Relaxed structures from a DFT study of Co on Ti's site in BaTiO3 (P4mm)

They can include metastable forms and reference structures, such as a clean host or a free molecule. Learned potentials proposed many of the starting structures, and made any amorphous part.

A periodic cell (Ba12CoO36Ti11, charge +3, atomic moments summing to 3.6 μB), relaxed in r2SCAN with forces of up to 0.12 eV/Å left:
60
Lattice="-3.972 -7.944 -4.1134 3.972 -7.944 4.1134 -7.944 3.972 4.1134" pbc="T T T"
Ti -6.095 -5.968 -2.146
O -1.972 -11.896 -2.016
O -3.939 -9.898 -2.012
O -5.912 -7.917 -2.004
O -1.973 -7.791 -2.017
O -7.933 -5.969 -2.019
O -3.76 -5.964 -2.022
O -1.975 -4.142 -2.022
Ba -3.966 -7.93 -0.009
Ba -0.03 -7.937 -0.013
Ba -7.951 -3.965 -0.033
Ba -3.96 -3.988 -0.015
Ba -0.023 -3.999 -0.017
O -1.96 -13.896 0.13
O -5.956 -9.921 0.072
O -1.983 -9.921 0.108
O -5.946 -5.95 0.103
O -9.926 -5.943 0.132
O -5.978 -1.99 0.13
O -1.965 -1.991 0.094
O -1.982 -5.955 0.171
Ti -5.993 -9.936 1.871
Co -9.932 -1.988 1.919
Ti -1.918 -2.003 1.939
Ti -2.026 -9.944 1.959
Ti -9.918 -6.054 1.961
Ti -5.968 -5.961 1.95
Ti -2.017 -5.981 1.988
Ti -5.839 -1.991 1.957
O -5.968 -11.911 2.103
O -1.946 -11.934 2.116
O 0.043 -9.96 2.119
O -7.919 -9.924 2.094
O -3.965 -9.939 2.094
O 1.999 -7.952 2.099
O -5.962 -7.942 2.099
O -1.967 -7.948 2.125
O 0.047 -5.954 2.124
O -7.956 -5.932 2.106
O -3.973 -5.946 2.113
O -5.995 -3.948 2.119
O -1.963 -3.931 2.113
O -8.133 -1.993 2.082
O -3.983 -1.972 2.078
O -6 -0.014 2.121
Ba -7.937 -11.897 4.093
Ba -3.986 -7.955 4.075
Ba -7.94 -7.948 4.098
Ba -0.016 -7.943 4.088
Ba -3.975 -3.973 4.072
Ba -0.019 -3.981 4.093
Ba -3.97 -0.002 4.079
O -2.003 -5.959 4.234
O -5.974 -1.985 4.222
O -5.952 -9.935 4.278
O -5.956 -5.972 4.255
Ti -2.074 -5.967 6.072
Ti -5.994 -5.85 6.084
Ti -5.992 -1.983 6.06
O -3.981 -5.985 6.231

A periodic cell (Ba12CoO36Ti11, atomic moments summing to 2.9 μB), relaxed in r2SCAN with forces of up to 0.17 eV/Å left:
60
Lattice="-3.972 -7.944 -4.1134 3.972 -7.944 4.1134 -7.944 3.972 4.1134" pbc="T T T"
Ti -6.01 -5.945 -2.142
O -1.97 -11.879 -2.004
O -3.942 -9.926 -2.007
O -5.935 -7.952 -1.995
O -1.973 -7.852 -2.043
O -7.898 -5.969 -2.009
O -3.862 -5.961 -2.042
O -1.978 -4.01 -2.035
Ba 0.001 -15.879 0.003
Ba -3.951 -7.918 -0.045
Ba -0.046 -7.926 -0.046
Ba -7.967 -3.973 -0.015
Ba -3.95 -4 -0.036
Ba -0.042 -4.011 -0.031
O -1.967 -13.905 0.119
O -5.948 -9.924 0.107
O -1.97 -9.913 0.1
O -9.926 -5.954 0.116
O -5.932 -5.95 0.1
O -5.957 -2 0.12
O -1.977 -2.007 0.12
O -1.971 -5.955 0.232
Co -9.931 -1.995 1.862
Ti -5.995 -9.945 1.969
Ti -2.02 -9.909 1.96
Ti -9.959 -6.018 1.965
Ti -5.988 -5.984 1.958
Ti -2.029 -5.949 2.021
Ti -5.979 -2.017 1.958
Ti -2.008 -1.986 1.978
O -5.943 -11.917 2.101
O -1.957 -11.932 2.11
O -7.923 -9.929 2.087
O -3.936 -9.937 2.087
O 0.025 -9.94 2.115
O -1.966 -7.968 2.148
O -5.944 -7.921 2.094
O 1.998 -7.946 2.115
O -3.961 -5.954 2.143
O -7.915 -5.942 2.098
O -5.952 -3.955 2.119
O -7.98 -1.981 2.064
O -3.969 -1.985 2.107
O -5.953 0.003 2.124
O 0.049 -5.958 2.151
O -1.971 -3.96 2.157
O -5.938 -9.914 4.111
Ba -7.949 -7.965 4.097
Ba -3.995 -7.961 4.097
Ba -0.002 -7.965 4.105
Ba -3.995 -3.974 4.098
Ba -0.007 -3.969 4.105
Ba -3.981 -0.016 4.093
O -5.964 -5.959 4.241
O -1.981 -5.969 4.249
O -5.98 -1.99 4.234
Ti -6.005 -5.987 6.077
Ti -2.05 -5.979 6.094
Ti -6.001 -2.037 6.09
O -3.957 -5.964 6.228

A periodic cell (Ba12CoO36Ti11, charge +2, net moment 3 μB), relaxed in HSE06 with forces of up to 0.13 eV/Å left:
60
Lattice="-3.972 -7.944 -4.1134 3.972 -7.944 4.1134 -7.944 3.972 4.1134" pbc="T T T"
Ti -6.137 -5.953 -2.183
O -1.971 -11.897 -2.015
O -3.918 -9.899 -1.993
O -5.885 -7.887 -2
O -1.984 -7.714 -1.982
O -7.935 -5.959 -2.028
O -3.75 -5.942 -2.037
O -2.02 -4.235 -1.982
Ba -3.983 -7.948 0.003
Ba -7.974 -3.958 -0.034
Ba -3.984 -3.974 0.001
O -1.984 -13.892 0.132
O -5.967 -9.92 0.096
O -1.965 -9.925 0.119
O -5.952 -5.953 0.128
O -5.948 -1.991 0.136
O -1.964 -1.987 0.116
O -1.962 -5.965 0.189
O -9.929 -5.942 0.161
Ti -6.023 -9.951 1.869
Ti -2.036 -9.945 1.924
Ti -6.014 -5.968 1.924
Ti -5.941 -1.998 1.914
Ti -1.99 -2.001 1.917
Ti -9.965 -6.094 1.95
Ti -2.052 -5.989 1.961
Co -9.83 -2.007 1.998
O -5.967 -11.901 2.103
O -1.923 -11.947 2.116
O 0.064 -9.957 2.129
O -7.908 -9.922 2.106
O -3.93 -9.945 2.075
O -1.96 -7.958 2.118
O 2.001 -7.95 2.104
O -5.949 -7.94 2.101
O -3.948 -5.953 2.107
O 0.059 -5.953 2.127
O -7.939 -5.928 2.112
O -5.948 -3.951 2.112
O -1.964 -3.926 2.108
O -7.965 -1.983 2.079
O -3.957 -1.958 2.078
O -5.966 0.01 2.116
Ba -3.991 -3.97 4.039
Ba -7.926 -11.89 4.088
Ba -7.92 -7.957 4.079
Ba -4.011 -7.967 4.066
Ba -0.043 -7.942 4.075
Ba -7.97 -3.958 4.06
Ba -0.045 -3.977 4.076
Ba -7.979 -0.032 4.069
Ba -3.987 -0.007 4.053
O -5.89 -9.944 4.31
O -5.955 -5.969 4.284
O -2.016 -5.957 4.253
O -5.967 -1.982 4.268
Ti -2.104 -5.986 6.046
Ti -6.018 -5.811 6.069
Ti -6.018 -1.983 6.058
O -3.983 -5.995 6.244

A periodic cell (Ba12CoO36Ti11, charge +1, net moment 2 μB), relaxed in HSE06 with forces of up to 0.14 eV/Å left:
60
Lattice="-3.972 -7.944 -4.1134 3.972 -7.944 4.1134 -7.944 3.972 4.1134" pbc="T T T"
Ba -3.948 -7.914 -4.088
Ti -6.087 -5.96 -2.195
O -1.962 -11.9 -2.006
O -3.891 -9.897 -1.995
O -5.93 -7.919 -2.018
O -1.94 -7.699 -1.993
O -3.857 -5.959 -2.045
O -7.897 -5.943 -2.024
O -1.944 -4.214 -1.992
Ba -3.985 -7.926 -0.061
Ba -3.99 -3.999 -0.06
Ba -7.99 -3.958 -0.028
O -1.991 -13.892 0.111
O -5.962 -9.921 0.112
O -1.973 -9.912 0.118
O -5.957 -5.959 0.125
O -5.946 -1.993 0.115
O -1.96 -2.005 0.097
O -1.977 -5.962 0.177
O -9.911 -5.946 0.161
Ti -6.041 -9.943 1.887
Ti -2.066 -9.94 1.935
Ti -6.017 -5.97 1.927
Ti -6.026 -2.019 1.913
Ti -2.042 -2.007 1.911
Ti -9.963 -6.093 1.962
Ti -2.065 -5.986 1.959
Co -9.962 -1.985 2.005
O -5.953 -11.891 2.109
O -1.962 -11.912 2.102
O 0.081 -9.955 2.125
O -7.91 -9.922 2.103
O -3.936 -9.927 2.097
O -1.955 -7.951 2.123
O 2.012 -7.951 2.114
O -5.953 -7.935 2.106
O -3.94 -5.965 2.111
O 0.067 -5.96 2.121
O -7.928 -5.926 2.119
O -5.924 -3.977 2.111
O -1.95 -3.948 2.111
O -7.854 -1.982 2.094
O -3.908 -1.976 2.082
O -5.927 0.032 2.112
Ba -3.988 -3.969 4.039
Ba -3.983 -0.008 4.042
Ba -7.92 -7.964 4.134
Ba -4.026 -7.969 4.082
Ba -0.049 -7.948 4.087
Ba -7.98 -3.955 4.06
Ba -0.046 -3.974 4.08
Ba -7.978 -0.033 4.067
O -5.957 -9.93 4.284
O -5.941 -5.967 4.291
O -2.005 -5.952 4.25
O -5.946 -1.987 4.269
Ti -2.097 -5.99 6.056
Ti -6.014 -5.821 6.087
Ti -6.018 -1.989 6.061
O -3.952 -5.985 6.242

A periodic cell (Ba12CoO36Ti11, net moment 5 μB), relaxed in HSE06 with forces of up to 0.15 eV/Å left:
60
Lattice="-3.972 -7.944 -4.1134 3.972 -7.944 4.1134 -7.944 3.972 4.1134" pbc="T T T"
Ti -6.079 -5.962 -2.161
O -1.959 -11.895 -2.006
O -3.918 -9.921 -2.001
O -5.905 -7.907 -1.99
O -7.898 -5.947 -2.004
O -3.857 -5.947 -2.009
O -1.947 -3.933 -2.011
Ba -3.965 -7.94 -0.044
Ba -7.973 -3.972 -0.032
Ba -3.97 -3.982 -0.034
O -1.971 -13.893 0.142
O -5.944 -9.922 0.121
O -1.972 -9.931 0.148
O -9.926 -5.957 0.122
O -5.938 -5.957 0.129
O -5.94 -1.99 0.127
O -1.971 -1.979 0.14
O -1.975 -5.96 0.199
Ti -6.02 -9.949 1.918
Ti -9.994 -5.983 1.928
Ti -6.011 -5.977 1.941
Co -10.026 -2.025 1.873
Ti -6.035 -2.01 1.937
Ti -2.048 -2.003 1.947
Ti -2.049 -9.933 1.954
Ti -2.052 -5.972 1.97
O -5.935 -11.892 2.114
O -1.938 -11.926 2.127
O -7.892 -9.921 2.103
O -3.923 -9.935 2.11
O 0.042 -9.924 2.115
O -5.927 -7.938 2.108
O -1.964 -7.948 2.136
O 2.011 -7.923 2.113
O -7.89 -5.96 2.098
O -3.937 -5.959 2.129
O 0.05 -5.954 2.129
O -9.883 -3.969 2.1
O -5.927 -3.961 2.105
O -1.96 -3.949 2.13
O -7.869 -1.982 2.094
O -3.908 -1.969 2.113
O -5.935 0.027 2.109
Ba -4.007 -7.955 4.079
Ba -0.019 -7.955 4.078
Ba 3.934 -7.952 4.074
Ba -7.975 -7.942 4.065
Ba -7.984 -3.967 4.058
Ba -4.01 -3.977 4.067
Ba -0.017 -3.972 4.069
Ba -7.99 -0.027 4.063
Ba -4.004 -0.01 4.071
O -5.943 -9.926 4.218
O -5.96 -5.951 4.244
O -1.985 -5.954 4.254
O -5.957 -1.985 4.254
Ti -6.038 -5.993 6.05
Ti -2.079 -5.982 6.063
Ti -6.028 -2.016 6.06
O -3.926 -5.941 6.22

A periodic cell (Ba12CoO36Ti11, charge -2, net moment 3 μB), relaxed in HSE06:
60
Lattice="-3.972 -7.944 -4.1134 3.972 -7.944 4.1134 -7.944 3.972 4.1134" pbc="T T T"
Ti -5.915 -5.957 -2.169
O -1.973 -11.95 -1.987
O -3.943 -9.958 -2.002
O -1.978 -8.059 -2.016
O -5.97 -7.934 -1.994
O -7.982 -5.951 -1.989
O -4.079 -5.95 -2.012
O -5.946 -9.925 0.049
Ba -3.987 -7.958 -0.043
Ba -7.974 -3.958 -0.036
Ba -3.964 -3.961 -0.04
O -2.005 -13.894 0.127
O -1.958 -9.94 0.133
O -9.929 -5.986 0.113
O -5.965 -5.934 0.132
O -5.938 -1.988 0.114
O -1.989 -5.968 0.172
O -1.978 -1.977 0.167
Ti -1.99 -9.931 1.944
Ti -5.976 -5.958 1.941
Ti -9.964 -5.932 1.938
Ti -6.013 -1.99 1.936
Ti -2.003 -5.967 1.96
Co -9.932 -1.993 2.039
Ti -2.034 -1.991 2.03
O -5.952 -11.932 2.071
O -2.002 -11.897 2.123
O 1.987 -11.803 2.104
O -7.947 -9.927 2.066
Ti -5.97 -9.935 2.081
O -3.942 -9.921 2.067
O -0.004 -9.904 2.112
O -5.941 -7.918 2.071
O -1.99 -7.95 2.126
O 1.991 -7.907 2.132
O -7.905 -5.977 2.112
O -3.963 -5.965 2.124
O -0.007 -5.962 2.115
O -5.93 -3.971 2.111
O -1.987 -3.989 2.123
O -7.843 -1.988 2.093
O -3.938 -1.993 2.118
O -5.943 -0.004 2.109
O -5.955 -9.928 3.961
Ba -7.918 -7.968 4.092
Ba -4.007 -7.964 4.091
Ba 0.016 -7.952 4.083
Ba -7.954 -3.97 4.061
Ba -3.964 -3.96 4.099
Ba -0.015 -3.957 4.086
Ba -7.971 0.013 4.072
Ba -3.966 -0.015 4.09
O -1.99 -5.982 4.243
O -5.957 -5.929 4.238
O -5.971 -1.985 4.241
Ti -5.954 -5.985 6.065
Ti -1.964 -5.967 6.058
Ti -5.974 -1.982 6.056
O -3.964 -5.937 6.23
Ba -3.966 -3.961 8.208

A periodic cell (Ba12CoO36Ti11, charge -3, net moment 2 μB), relaxed in HSE06 with forces of up to 0.13 eV/Å left:
60
Lattice="-3.972 -7.944 -4.1134 3.972 -7.944 4.1134 -7.944 3.972 4.1134" pbc="T T T"
Ti -5.921 -5.962 -2.163
O -2.004 -11.934 -1.987
O -3.948 -9.947 -2.001
O -1.987 -8.057 -2.016
O -5.964 -7.929 -1.99
O -7.968 -5.974 -1.988
O -4.083 -5.959 -2.009
Ba -3.973 -7.953 -0.054
O -5.943 -9.923 0.031
Ba -7.976 -3.952 -0.021
Ba -3.951 -3.97 -0.043
O -2.013 -13.898 0.128
O -1.95 -9.94 0.126
O -9.935 -5.99 0.113
O -5.965 -5.92 0.126
O -5.927 -1.989 0.112
O -1.993 -5.961 0.166
O -1.976 -1.975 0.169
Ti -2.003 -9.948 1.946
Ti -5.955 -5.979 1.946
Ti -9.942 -5.935 1.944
Ti -6.01 -1.993 1.947
Ti -1.98 -5.985 1.966
Co -9.944 -1.994 2.023
Ti -2.022 -2.001 2.038
O -1.986 -11.91 2.114
O 1.976 -11.805 2.097
Ti -5.949 -9.929 2.072
O -3.86 -9.919 2.077
O 0.007 -9.91 2.117
O -1.976 -7.927 2.115
O 1.957 -7.917 2.126
O -5.939 -7.833 2.08
O -7.933 -5.959 2.103
O -3.962 -5.936 2.124
O -0.04 -5.947 2.124
O -1.983 -3.97 2.127
O -5.929 -3.945 2.122
O -7.846 -1.987 2.08
O -3.934 -1.987 2.124
O -5.942 -0.018 2.12
O -5.96 -9.93 3.99
Ba -7.918 -7.969 4.084
Ba -3.999 -7.966 4.104
Ba 0.013 -7.959 4.084
Ba -7.95 -3.967 4.06
Ba -3.963 -3.965 4.095
Ba -0.009 -3.963 4.077
Ba -7.964 0.009 4.073
Ba -3.965 -0.012 4.083
O -1.993 -5.991 4.234
O -5.964 -5.925 4.227
O -5.983 -1.982 4.232
Ti -5.957 -5.983 6.063
Ti -1.957 -5.944 6.062
Ti -5.934 -1.983 6.059
O -3.991 -5.955 6.227
O -1.985 -4.08 6.194
O -4.075 -1.987 6.191
Ba -3.972 -3.971 8.194

A periodic cell (Ba12CoO36Ti11, charge -1), relaxed in HSE06 with forces of up to 0.11 eV/Å left:
60
Lattice="-3.972 -7.944 -4.1134 3.972 -7.944 4.1134 -7.944 3.972 4.1134" pbc="T T T"
Ti -5.929 -5.953 -2.17
O -1.982 -11.924 -1.996
O -3.971 -9.937 -1.996
O -5.957 -7.951 -1.992
O -1.985 -7.962 -2.017
O -7.942 -5.959 -2.003
O -3.985 -5.959 -2.017
O -1.984 -3.954 -2.018
Ba -3.968 -7.94 -0.06
Ba -3.968 -3.98 -0.061
Ba -8 -3.93 -0.012
O -1.995 -13.9 0.14
O -1.979 -9.929 0.136
O -9.93 -5.966 0.139
O -5.957 -5.954 0.134
O -1.989 -5.957 0.087
O -5.951 -1.982 0.13
O -1.984 -1.985 0.135
O -5.954 -9.932 0.171
Ti -1.994 -9.937 1.935
Ti -5.977 -5.961 1.934
Ti -2.006 -5.97 1.91
Ti -9.945 -5.93 1.942
Ti -6.011 -1.993 1.935
Ti -2.009 -1.986 1.931
Ti -5.965 -9.931 1.985
Co -9.936 -1.988 2.035
O -5.951 -11.922 2.11
O -1.985 -11.908 2.118
O -7.943 -9.929 2.103
O -3.954 -9.927 2.107
O 0.004 -9.924 2.112
O -5.95 -7.933 2.111
O -1.982 -7.933 2.099
O 1.991 -7.933 2.116
O -7.926 -5.962 2.111
O -3.957 -5.958 2.094
O -0.007 -5.959 2.093
O -5.95 -3.971 2.115
O -1.983 -3.98 2.103
O -7.926 -1.986 2.089
O -3.955 -1.988 2.112
O -5.951 0 2.114
Ba -7.903 -11.867 4.105
Ba -7.903 -7.992 4.104
Ba -4.022 -7.987 4.103
Ba 0.001 -7.94 4.071
Ba -7.957 -3.968 4.056
Ba -3.972 -3.971 4.076
Ba 0 -3.971 4.071
Ba -7.957 -0.003 4.056
Ba -3.978 0 4.073
O -5.956 -9.929 4.241
O -1.983 -5.959 4.244
O -5.951 -5.948 4.246
O -5.961 -1.985 4.244
Ti -1.985 -5.962 6.046
Ti -5.966 -1.989 6.049
Ti -5.959 -5.992 6.052
O -3.959 -5.954 6.224

A periodic cell (Ba12CoO36Ti11, charge -1, net moment 4 μB), relaxed in HSE06 with forces of up to 0.15 eV/Å left:
60
Lattice="-3.972 -7.944 -4.1134 3.972 -7.944 4.1134 -7.944 3.972 4.1134" pbc="T T T"
Ti -5.934 -5.96 -2.171
O -1.975 -11.94 -1.988
O -3.967 -9.953 -2.005
O -5.969 -7.957 -2
O -1.982 -8.032 -1.993
O -7.961 -5.951 -1.989
O -4.059 -5.957 -1.995
O -1.983 -3.883 -1.994
Ba -3.971 -7.937 -0.06
Ba -3.976 -3.982 -0.058
Ba -7.963 -3.966 -0.031
O -2.001 -13.9 0.134
O -5.949 -9.929 0.14
O -1.991 -9.938 0.146
O -9.932 -5.974 0.131
O -5.965 -5.964 0.146
O -1.989 -5.959 0.122
O -5.941 -1.985 0.124
O -1.988 -1.977 0.133
Ti -5.969 -9.933 1.934
Ti -1.998 -9.939 1.947
Ti -5.985 -5.963 1.948
Ti -2.009 -5.964 1.921
Ti -9.962 -5.934 1.94
Co -9.941 -1.989 1.912
Ti -6.003 -1.993 1.935
Ti -2.018 -1.986 1.931
O -5.945 -11.9 2.123
O -2.001 -11.899 2.121
O -7.92 -9.927 2.116
O -3.962 -9.921 2.119
O -0.005 -9.909 2.105
O -5.941 -7.945 2.124
O -1.986 -7.933 2.112
O 1.995 -7.914 2.125
O -7.913 -5.977 2.117
O -3.953 -5.964 2.109
O 0.003 -5.958 2.098
O -5.932 -3.98 2.111
O -1.983 -3.979 2.106
O -7.856 -1.99 2.116
O -3.933 -1.995 2.116
O -5.937 0.007 2.111
Ba -7.938 -7.954 4.08
Ba -3.983 -7.949 4.085
Ba -0.008 -7.938 4.065
Ba -7.955 -3.969 4.064
Ba -3.976 -3.978 4.074
Ba -0.004 -3.978 4.063
Ba -7.955 -0.005 4.058
Ba -3.982 0.003 4.07
O -5.954 -9.928 4.246
O -5.952 -5.939 4.24
O -5.94 -1.985 4.248
O -1.981 -5.951 4.257
Ti -5.964 -5.987 6.053
Ti -1.982 -5.964 6.061
Ti -5.974 -1.988 6.054
O -3.954 -5.938 6.228
Ba -3.967 -3.961 8.188

A periodic cell (Ba12CoO36Ti11, charge -1, net moment 2 μB), relaxed in HSE06 with forces of up to 0.13 eV/Å left:
60
Lattice="-3.972 -7.944 -4.1134 3.972 -7.944 4.1134 -7.944 3.972 4.1134" pbc="T T T"
Ti -5.942 -5.952 -2.179
O -1.974 -11.897 -2
O -3.923 -9.925 -1.991
O -5.952 -7.933 -1.994
O -1.987 -7.886 -2.04
O -7.94 -5.961 -2.006
O -3.979 -5.961 -2.04
O -1.986 -4.031 -2.033
Ba -3.956 -3.984 -0.054
Ba -3.981 -7.947 -0.048
Ba -7.99 -3.951 -0.035
O -1.982 -13.895 0.13
O -5.953 -9.92 0.092
O -1.95 -9.91 0.124
O -9.923 -5.96 0.14
O -5.947 -5.928 0.125
O -5.954 -1.994 0.131
O -1.978 -5.963 0.21
O -1.975 -2.005 0.169
Ti -2.014 -9.926 1.933
Ti -9.956 -5.978 1.943
Ti -5.982 -5.963 1.925
Ti -6.011 -1.999 1.932
Ti -2.018 -5.968 1.984
Co -9.932 -1.989 2.008
Ti -2.027 -1.995 2.007
O -1.973 -11.908 2.108
Ti -5.996 -9.939 2.053
O -3.922 -9.927 2.06
O 0.039 -9.937 2.129
O -1.964 -7.958 2.138
O 1.997 -7.957 2.121
O -5.957 -7.898 2.067
O -3.962 -5.955 2.133
O 0.029 -5.96 2.142
O -7.922 -5.937 2.108
O -5.948 -3.953 2.128
O -1.97 -3.973 2.149
O -7.929 -1.987 2.074
O -3.954 -1.987 2.115
O -5.951 -0.01 2.126
O -5.956 -9.926 3.943
Ba -7.92 -11.895 4.115
Ba -7.909 -7.974 4.104
Ba -4.021 -7.972 4.088
Ba 0.01 -7.958 4.094
Ba -7.979 -3.956 4.052
Ba -3.97 -3.954 4.09
Ba -0.015 -3.953 4.096
Ba -7.988 -0.006 4.061
Ba -3.964 -0.014 4.076
O -1.987 -5.986 4.25
O -5.957 -5.954 4.264
O -5.99 -1.985 4.256
Ti -1.996 -5.972 6.05
Ti -5.977 -5.94 6.063
Ti -5.988 -1.985 6.056
O -3.965 -5.975 6.234
O -1.988 -4.001 6.18
O -3.992 -1.984 6.177

A periodic cell (Ba12CoO36Ti11, charge -1, net moment 4 μB), relaxed in HSE06 with forces of up to 0.17 eV/Å left:
60
Lattice="-3.972 -7.944 -4.1134 3.972 -7.944 4.1134 -7.944 3.972 4.1134" pbc="T T T"
Ti -5.931 -5.96 -2.194
O -1.965 -11.901 -1.993
O -3.908 -9.913 -1.984
O -5.969 -7.948 -2.004
O -1.981 -7.868 -2.022
O -7.976 -5.951 -1.996
O -4.086 -5.956 -2.031
O -1.977 -4.043 -2.023
Ba -3.975 -3.987 -0.06
Ba -3.998 -7.945 -0.035
Ba -7.99 -3.957 -0.045
O -2.008 -13.899 0.105
O -5.947 -9.919 0.139
O -1.955 -9.909 0.125
O -5.971 -5.937 0.132
O -5.922 -1.995 0.111
O -9.926 -5.96 0.16
O -1.99 -5.96 0.175
O -1.97 -2.006 0.151
Ti -2.039 -9.938 1.942
Ti -6.01 -5.957 1.932
Ti -6.012 -2.007 1.924
Ti -6.029 -9.948 2.04
Ti -9.978 -5.985 1.96
Ti -2.04 -5.965 1.963
Co -9.944 -1.994 1.963
Ti -2.051 -1.987 1.974
O -5.965 -11.916 2.089
O -1.996 -11.893 2.096
O -7.939 -9.921 2.094
O -3.912 -9.91 2.082
O 0.063 -9.945 2.115
O 2.009 -7.953 2.118
O -5.956 -7.897 2.095
O -1.949 -7.943 2.125
O -3.935 -5.959 2.118
O 0.044 -5.957 2.118
O -7.915 -5.927 2.122
O -5.914 -3.969 2.124
O -1.952 -3.979 2.139
O -7.826 -1.992 2.075
O -3.908 -2 2.12
O -5.925 -0.004 2.116
O -5.954 -9.925 4.037
Ba -7.923 -7.959 4.099
Ba -4.014 -7.966 4.079
Ba -0.003 -7.952 4.075
Ba -7.975 -3.953 4.064
Ba -3.97 -3.965 4.092
Ba -0.027 -3.958 4.097
Ba -7.98 -0.012 4.057
Ba -3.973 -0.013 4.079
O -5.946 -5.951 4.255
O -1.986 -5.974 4.25
O -5.96 -1.985 4.262
Ti -1.977 -5.991 6.051
Ti -5.978 -5.938 6.057
Ti -6.011 -1.983 6.065
O -3.959 -5.982 6.24
Ba -3.959 -3.969 8.208

A periodic cell (Ba12CoO36Ti11, charge +1, net moment 4 μB), relaxed in HSE06 with forces of up to 0.13 eV/Å left:
60
Lattice="-3.972 -7.944 -4.1134 3.972 -7.944 4.1134 -7.944 3.972 4.1134" pbc="T T T"
Ti -6.071 -5.962 -2.176
O -1.964 -11.904 -2.005
O -3.885 -9.892 -1.991
O -5.92 -7.921 -2.007
O -7.895 -5.952 -2.02
O -3.844 -5.957 -2.019
Ba -3.98 -7.932 -0.046
Ba -7.972 -3.973 -0.049
Ba -3.976 -3.996 -0.044
Ba 0.002 -0.003 0.002
O -1.961 -13.896 0.134
O -5.957 -9.917 0.135
O -1.961 -9.904 0.117
O -5.947 -5.946 0.128
O -5.944 -1.999 0.121
O -1.958 -2.014 0.112
O -9.918 -5.958 0.151
O -1.971 -5.961 0.257
Co -10.001 -1.984 1.846
Ti -6.036 -9.949 1.937
Ti -2.055 -9.931 1.941
Ti -6.008 -5.971 1.934
Ti -6.028 -2.016 1.916
Ti -2.039 -2.007 1.933
Ti -9.964 -6.098 1.951
Ti -2.059 -5.978 2.004
O -5.961 -11.919 2.1
O -1.951 -11.915 2.104
O 0.082 -9.964 2.129
O -7.91 -9.924 2.113
O -3.922 -9.93 2.088
O -1.954 -7.964 2.146
O 2.009 -7.951 2.119
O -5.957 -7.908 2.095
O -3.958 -5.958 2.138
O -7.942 -5.914 2.111
O -5.931 -3.959 2.113
O -1.948 -3.934 2.144
O -9.894 -3.722 2.051
O -7.881 -1.982 2.083
O -3.911 -1.977 2.092
O -9.9 -0.246 2.055
O -5.935 0.021 2.12
O 0.074 -5.959 2.154
Ba -3.993 -3.958 4.048
Ba -7.995 -3.936 4.046
Ba -3.978 -0.017 4.044
O -5.923 -9.926 4.143
Ba -4.011 -7.958 4.071
Ba -0.041 -7.956 4.101
Ba -7.94 -7.933 4.103
Ba -0.043 -3.966 4.098
Ba -7.994 -0.05 4.059
O -5.955 -5.955 4.283
O -2.005 -5.965 4.267
O -5.96 -1.987 4.283
Ti -2.09 -5.99 6.069
Ti -6.014 -5.815 6.074
Ti -6.022 -1.986 6.074
O -3.97 -5.997 6.242

A periodic cell (Ba12CoO36Ti11, net moment 1 μB), relaxed in HSE06 with forces of up to 0.13 eV/Å left:
60
Lattice="-3.972 -7.944 -4.1134 3.972 -7.944 4.1134 -7.944 3.972 4.1134" pbc="T T T"
Ti -6.032 -5.974 -2.184
Co -2.028 -5.96 -2.094
O -1.952 -11.876 -2.01
O -3.904 -9.918 -2.002
O -5.932 -7.93 -2.009
O -1.97 -7.771 -1.991
O -7.877 -5.948 -2.018
O -3.893 -5.935 -2.026
O -1.963 -3.968 -1.987
Ba -3.974 -7.919 -0.088
Ba -3.996 -3.986 -0.07
Ba -11.878 -3.939 0.018
Ba -8.014 -3.944 -0.017
O -1.98 -13.898 0.122
O -5.955 -9.927 0.095
O -1.977 -9.917 0.109
O -5.958 -5.953 0.127
O -9.909 -5.948 0.142
O -1.983 -5.934 0.118
O -5.957 -1.982 0.122
O -1.969 -1.981 0.117
Ti -6.022 -9.942 1.875
Ti -2.065 -9.95 1.92
Ti -6.045 -5.975 1.928
Ti -2.076 -5.981 1.929
Ti -6.043 -2.011 1.923
Ti -2.06 -2.007 1.918
Ti -9.994 -6.077 1.952
O -5.926 -11.885 2.102
O -1.965 -11.888 2.098
O -7.885 -9.922 2.091
O -3.934 -9.917 2.089
O 0.052 -9.919 2.104
O -5.939 -7.936 2.1
O -1.958 -7.924 2.094
O 2.023 -7.934 2.109
O -3.92 -5.953 2.096
O 0.072 -5.957 2.1
O -7.901 -5.937 2.11
O -5.939 -3.962 2.106
O -1.953 -3.958 2.105
O -7.898 -1.966 2.088
O -3.92 -1.982 2.088
O -5.929 0.021 2.111
Ba -7.99 -3.969 4.046
Ba -4.001 -0.008 4.044
Ba -7.926 -7.996 4.111
Ba -4.025 -7.976 4.082
Ba -0.034 -7.953 4.069
Ba -4.002 -3.991 4.053
Ba -0.03 -3.996 4.068
Ba -7.979 -0.019 4.059
O -1.984 -5.954 4.243
O -5.947 -1.996 4.244
O -5.945 -5.964 4.255
O -5.959 -9.899 4.356
Ti -2.07 -5.981 6.049
Ti -6.022 -2.078 6.05
Ti -6.031 -6.005 6.059
O -3.914 -5.951 6.223
